C24H56BiI9N4 (P-1): calculated and measured properties

### Band gap
| source | value | notes |
|---|---|---|
| DD-RSH-CAM | 3.93 eV | calculated |
| HISS | 3.15 eV | calculated |
| PBEsol | 2.10 eV | calculated |
| HSE06 | 2.80 eV | calculated |
| LDA | 2.07 eV | calculated |
| HLE16 | 2.00 eV | calculated |
| r2SCAN+SOC | 2.17 eV | calculated |
| lab | 1.58 eV | optical gap, absorption onset |

### Volume
| source | value | notes |
|---|---|---|
| PBEsol | 12.5 Å³/atom | calculated |
| PET-MAD-S 1.6 (machine-learned potential) | 12.87 Å³/atom | calculated |
| lab | 12.49 Å³/atom | 290 K, diffraction |